Computed values

Sc3S4 (scandium sulfide) (C2/m), (0 0 1) surface plane | DFT-r2SCAN | work function 4.1 eV
BaHf4N6 (Cmcm) | r2SCANh | heat of formation -1.8 eV atom⁻¹
Pd7Se2 (P21/c), (113) surface | DFT-r2SCAN | surface formation energy 1.0 J/m^2
Ca2ZnN2 (calcium zinc nitride) (I4/mmm) | DFT-r2SCAN | heat of formation -0.9 eV atom⁻¹ [measured: formation enthalpy -379 kJ/mol (298 K, calorimetry)]
half-Heusler TaRuSb | r2SCANh | calculated direct gap E_g^dir 2.70 eV | calculated band gap with SOC 1.32 eV | crystallographic density D_x 11.61 g/cc | ΔE vs. competing phases -159 meV per atom
ThRu2B2 (thorium ruthenium boride) (Fddd) | DFT-r2SCAN | crystallographic density D_x 10.19 g/cc | ΔE vs. competing phases -51 meV per atom | cohesive energy per atom 6.82 eV atom⁻¹ | D(E_F) 0.28 per eV per atom
intermetallic AcAu3Zn2 (Cmcm) | DFT-r2SCAN | heat of formation -0.6 eV atom⁻¹
intermetallic GdPt2Zn3 (P6/mmm) | DFT-r2SCAN | heat of formation -0.8 eV atom⁻¹
ZrVO4 (zirconium vanadium oxide) (P2/c) | r2SCAN+rVV10 | heat of formation -3.3 eV atom⁻¹
Pr3TaO4Br6 (P63/m) | r2SCAN+rVV10 | crystallographic density D_x 6.15 g/cc | ΔE vs. competing phases 3 meV per atom
KLiZnS2 (potassium lithium zinc sulfide) (I-4m2) | DFT-HSE06 | calculated direct gap E_g^dir 3.72 eV
MoSb2O6 (P-1) | DFT-r2SCAN | heat of formation -1.7 eV atom⁻¹
Zr2AlGe (zirconium aluminum germanide) (P21/m) | DFT-r2SCAN | average volume per atom 19 Å³ per atom
MgHf5N6 (magnesium hafnium nitride) (C2/m), isolated Sn solute atom | DFT-r2SCAN | dilute heat of solution of Sn 4.34 eV | enthalpy of solution of Sn at saturation 4.34 eV | Sn solute misfit volume ΔV 2.5 Å³
AgAuO2 (silver gold oxide) (P21/c) | DFT-r2SCAN | average volume per atom 14 Å³ per atom
beta-cadmium diphosphide (P43212), H_i | the study of a defect (r2SCAN, against HSE06's band edges) | defect formation energy E_f (E_F at midgap, most favorable chemical potentials) 1.50 eV